formula, space group, system, measured, functional, result
MgCeSn2, I-42m, -, "a = 8.286, c = 12.313 Å (single crystal, single-crystal X-ray diffraction)", PBEsol, lattice parameter a 8.166 Å; cell parameter along the c axis 12.15 Å; crystal density 6.589 g cm⁻³; mean nearest-neighbour (NN) spacing 3.046 Å; shortest interatomic distance 2.964 Å
orthorhombic Co2PtCu5, "Cmmm, no. 65", "Co-site Mn (next to 2 Co and 10 Cu), 1/8 substitution", -, r²SCAN, lattice parameter a 5.147 Å; lattice parameter b 7.330 Å; cell parameter along the c axis 5.146 Å; average bond length at the dopant site (12 nearest neighbors) 2.593 Å; atomic volume change ΔΩ/Ω0 0.648 %